| Formula | Space group | Case | Method | Remark | Result | lab value |
|---|---|---|---|---|---|---|
| orthorhombic N2SiZn | - | - | PET-OMat-S (machine-learned potential) | - | cell volume per atom 10.6 Å^3/atom | - |
| Bi8Te9 | R-3m, No. 166 | (0001) in-plane biaxial strain of +1% | GFN1-xTB (tight binding) | - | elastic strain energy 0.917 meV/atom; avg. in-plane stress (+ = tension) 0.487 GPa | - |
| rock-salt CaSe | Fm-3m | - | PBE+D3 | - | static dielectric constant ε_0 12.0 | static permittivity = 7.8 |
| Li6MoO8Si | Pm, No. 6 | - | WC | doubtful: it includes the strain energy of another functional's geometry | ΔE_f -2.29 eV/atom | - |
| FeSi-type RuSi | - | - | HSE06 | doubtful: the step to a band edge, which was taken from another method's bands, may not hold here | theoretical energy band gap 0.77 eV | band gap = 0.26 eV (electrical transport) |
| CNNb2 | Pm, No. 6 | - | r2SCAN+D3(BJ) | - | density of electronic states g(E) within roughly 0.4 eV on either side of the Fermi level 0.341 states/eV per atom | - |
| CO8Si3 | C2, No. 5 | - | PBEsol | - | cell volume per atom 11.7 Å^3/atom | - |
| Ga2IrPtSc4 | R-3m, No. 166 | (0001) in-plane biaxial strain of -1.6% | PET-OMat-S (machine-learned potential) | - | elastic strain energy 5.751 meV/atom; avg. in-plane stress (+ = tension) -3.216 GPa | - |
| C8PbSi7 | P3m1, No. 156 | - | PET-OMat-S (machine-learned potential) | - | G_Hill 144.3 GPa; E_Hill 342.5 GPa; stiffness matrix element C11 399.5 GPa; stiffness matrix element C12 83.35 GPa; stiffness matrix element C13 55.76 GPa; stiffness matrix element C33 450.9 GPa | - |
| cubic SrTiO3 | Pm-3m | - | r2SCAN+rVV10 | - | cell volume per atom 11.9 Å^3/atom | volume = 11.91 Å³/atom (diffraction) |
| ordered Ge0.5Si0.5P | P3m1, No. 156 | pressure: 2 GPa | LDA | - | directionally averaged hole effective mass (harmonic mean) 0.374 m_0 | - |
| Al2As3Ga4P3 | P-4m2, No. 115 | - | PBE | - | directionally averaged hole effective mass (harmonic mean) 0.179 m_0 | - |
| MoN2Ti | P-6, No. 174 | +1% uniaxial strain parallel to [11-20] | PBE | doubtful | density of electronic states g(E) within roughly 0.4 eV on either side of the Fermi level 0.241 states/eV per atom | - |
| face-centered cubic Au | - | - | PBEsol | - | density of electronic states g(E) within roughly 0.2 eV on either side of the Fermi level 0.284 states/eV per atom; average Fermi velocity 13.35 10⁵ m/s; melting temperature 1078 K | melting point = 1336 K (bulk) |
| Hg2ZnTe3 | C2 | +2% biaxial strain in the (001) plane | PBE | - | electron band mass 0.35 m_0 | - |
| MnNbSe4 | P-6m2, No. 187 | - | rev-vdW-DF2 | - | ΔE_f -0.60 eV/atom | - |